DFT results

Compound, Space group, Case, Theory, Remark, Result, experiment
MgGa₅, P6̄2m, -, DFT (r2SCAN), -, theoretical density 5.67 g/cm^3; energy relative to competing phases 148 meV atom⁻¹; cohesive energy of the solid 2.58 eV atom⁻¹; DOS(EF) 0.37 per eV per atom, -
La3SiTe2, Fddd, -, r2SCAN+rVV10, -, mean atomic volume 32.8 A^3/atom, -
Zr2Fe2Ni5, C2/m, -, DFT (r2SCAN), -, theoretical density 8.28 g/cm^3; energy relative to competing phases 36 meV atom⁻¹; cohesive energy of the solid 5.20 eV atom⁻¹; DOS(EF) 0.56 per eV per atom, -
Ba₂CaOsO₆, Fm3̄m, -, "r2SCAN, with independent particles", -, extinction coefficient k of the film at 365 nm 1.03; index of refraction of the film at 365 nm 2.51, -
zinc metagermanate ilmenite, -, -, BSE on r2SCAN, -, X-ray linear dichroism (XLD) at the oxygen K edge 1.03 Mb; BSE core-exciton binding energy of the first O K-edge peak -1.2 eV, -
ordered In₀.₇₅Al₀.₂₅Bi, P4̄3m, -, DFT (r2SCAN), -, E_form -0.06 eV atom⁻¹, -
Rb₂Te₂ (101̄2) surface, P6̄2m, -, r2SCAN+D3, -, E_surf 0.32 J/m^2, -
sodalite-type tetracalcium trialuminate, -, -, the Bethe-Salpeter equation (on r2SCAN's bands), -, "BSE binding energy of the lowest singlet exciton 1.170 eV; exciton singlet–triplet splitting 247.9 meV; f_osc (first bright exciton, optimal polarization) 0.82 per nm³; total oscillator strength of the lowest bright exciton 0.82 per nm³; energy difference ΔE between the first non-dark singlet state and the lowest singlet state 0.000 meV; first bright exciton energy above S1 0.000 meV", -
Ti₃AsN, Cmcm, -, "Meep, on r2SCAN", -, wire-grid polarizer extinction ratio at 365 nm 22.1 dB; transmittance of the wire-grid polariser at a wavelength of 365 nm 65 %, -
LuSbO₄, P2₁/c, -, DFT (r2SCAN), -, theoretical density 8.22 g/cm^3; energy relative to competing phases -65 meV atom⁻¹; cohesive energy of the solid 5.64 eV atom⁻¹, -
Nd₃CuGa₃, C2/m, -, DFT (r2SCAN), -, shear modulus 31 GPa; elastic modulus (E) 80 GPa, -
MgCd₂S₃, Cmc2₁, -, "PBEsol, with HSE06's band energies", -, "acoustic phonon contribution to electron resistivity (to the nearest 5%) 5 %; electron momentum relaxation time 35 fs; μe (best axis, full e–ph matrix elements) 270 cm2/V·s; thermopower magnitude at an electron density of 10¹⁸ cm⁻³ from the same model 260 μV/K; m*_DOS (electrons, HSE06 bands) 0.22 m_e; acoustic scattering fraction of the p-type resistivity ρac/ρ (nearest 5%) 15 %", -
Hf3SnO8, P2, -, r2SCANh, -, clamped-ion dielectric permittivity ε(∞) 4.13; lowest optical phonon frequency at Γ 111 cm^-1; top of the phonon spectrum at Γ with the LO–TO correction applied 785 cm^-1, -
HgO, I4/mmm, -, hybrid DFT (HSE06), -, calculated VBM–CBM gap 0.00 eV, HgO (Pnma): band gap 2.2 eV (at an unstated temperature)
Sr₂HfO₄ (001) surface, P4₂/ncm, -, DFT (r2SCAN), -, valence band maximum below the vacuum level 4.35 eV, -
NaInO2, R-3m, -, "r2SCAN with independent particles and HSE06's gap, where absorption reaches 1 per μm", "by direct transitions alone, 0.49 eV above the indirect gap", photon energy at which the absorption coefficient reaches 1 μm⁻¹ 4.30 eV, -
Li₃Ag₆In, P2₁/m, -, DFT (r2SCAN), -, net magnetic moment μ 0.00 Bohr magnetons per atom, -
Na2InAlS4, I-4, -, hybrid DFT (HSE06), -, calculated VBM–CBM gap 3.79 eV, -
BaLaGa₃O₇, Cmm2, -, DFT (r2SCAN), -, hydrostatic piezoelectric strain constant 2.4 pC/N; algebraically smallest principal piezoelectric strain constant under a polar-axis field -1.0 pC/N; largest shear piezoelectric strain constant 15.9 pC/N; maximum thickness-shear mode (TSM) coupling k² 6.24 %, -
LiNiBe₄, F4̄3m, -, DFT (r2SCAN), -, theoretical density 3.19 g/cm^3; energy relative to competing phases 97 meV atom⁻¹; cohesive energy of the solid 3.70 eV atom⁻¹; DOS(EF) 0.36 per eV per atom, -
HfSe₂S, P1̄, -, DFT (r2SCAN), -, mean atomic volume 23.2 A^3/atom, -
Zr₃O (112̄3) surface, R3̄c, -, DFT (r2SCAN), -, E_surf 1.82 J/m^2, -
Cu₂VO₃(AsO₄), Cc, temperature: 300, "self-consistent phonons (a learned potential corrected by r2SCAN+U, on DFT's structure as the potential relaxed it when warm)", -, "SCPH static frequency of the lowest-lying superlattice phonon at 300 K (ML potential corrected to the r2SCAN+U level) 35 cm^-1; static frequency ω of the lowest-lying zone-boundary phonon that doubles the unit cell, calculated by SCPH at 300 K with a potential corrected to the r2SCAN+U level 35 cm^-1; static frequency of the lowest Γ-point optical phonon at 300 K (SCPH, r2SCAN+U-corrected potential) 44 cm^-1; static ω(Γ) of the lowest optical branch, if polar (SCPH, T = 300 K, ML potential corrected to r2SCAN+U) 44 cm^-1; anharmonicity score at 300 K with quantum zero-point motion (SCPH with an r2SCAN+U-corrected potential) 0.44; vibrational contribution to the free energy at 300 K from SCPH with an r2SCAN+U-corrected interatomic potential 42.3 meV atom⁻¹", -
CaV₂(PO₄)₂F₂, C2, -, Boltzmann equation in r2SCAN+U, -, wave-like tunneling fraction of the lattice thermal conductivity at 300 K from the Boltzmann transport equation with r2SCAN+U 34.83 %; average frequency-normalised phonon broadening at 300 K from r2SCAN+U Boltzmann transport calculations 7.03 %, -